Benchmark for 3R-AgInO2

### Direct gap
| source | value | notes |
|---|---|---|
| LDA (VWN) | 0.94 eV | calculated |
| GW (G0W0@PBE) | 1.97 eV | calculated |
| r2SCAN+D3(BJ) | 1.56 eV | calculated |
| GGA-PBE | 0.91 eV | calculated |
| mBJ | 2.26 eV | calculated |
| HSE06 hybrid DFT | 2.54 eV | calculated |
| GW (G0W0@r2SCAN) | 2.52 eV | calculated |
| GAM | 1.00 eV | calculated |
| r2SCAN50 | 5.75 eV | calculated |
| vdW-DF2 | 0.73 eV | calculated |
| HSE06+D3 | 2.64 eV | calculated |
| r2SCAN meta-GGA | 1.49 eV | calculated |
| PBE0 | 3.26 eV | calculated |
| GGA-PBEsol | 1.01 eV | calculated |
| expt. | 3.0 eV | smallest direct gap, 3-layer polytype, powder, diffuse reflectance |

### Lattice constant a
| source | value | notes |
|---|---|---|
| r2SCAN+D3 | 3.269 Å | calculated |
| HSE06 hybrid DFT | 3.296 Å | calculated |
| LAK | 3.332 Å | calculated |
| r2SCAN+D4 | 3.271 Å | calculated |
| r2SCAN meta-GGA | 3.29 Å | calculated |
| PBE0 | 3.294 Å | calculated |
| r2SCAN0 | 3.266 Å | calculated |
| GGA-PBEsol | 3.283 Å | calculated |
| DFT-LDA | 3.243 Å | calculated |
| revPBE+D3 | 3.293 Å | calculated |
| optB86b-vdW | 3.298 Å | calculated |
| GGA-PBE | 3.337 Å | calculated |
| B3LYP | 3.338 Å | calculated |
| vdW-DF2 | 3.403 Å | calculated |
| expt. | 3.276 Å | 3-layer polytype, powder X-ray diffraction |
| expt. | 3.277 Å | diffraction |

### Highest zone-center phonon (calculated without LO-TO splitting)
| source | value | notes |
|---|---|---|
| WC | 598.4 cm⁻¹ | calculated |
| GGA-PBE | 569.9 cm⁻¹ | calculated |
| r2SCANh | 624 cm⁻¹ | calculated |
| BLYP | 550.4 cm⁻¹ | calculated |
| SOGGA | 603.5 cm⁻¹ | calculated |
| DFT-LDA | 625.6 cm⁻¹ | calculated |
| r2SCAN meta-GGA | 610.4 cm⁻¹ | calculated |
| PET-OMat-S+D3(BJ) (machine-learned potential) | 582.8 cm⁻¹ | calculated |
| PET-OMat-S (machine-learned potential) | 561.9 cm⁻¹ | calculated |
| vdW-DF-cx | 594 cm⁻¹ | calculated |
| HSE06 hybrid DFT | 616.2 cm⁻¹ | calculated |
| GGA-PBEsol | 600.8 cm⁻¹ | calculated |
| PBE+D4 | 590.1 cm⁻¹ | calculated |
| MACE-MPA-0 (machine-learned potential) | 521.6 cm⁻¹ | calculated |
| expt. | 614 cm⁻¹ | 3-layer polytype, powder, Raman |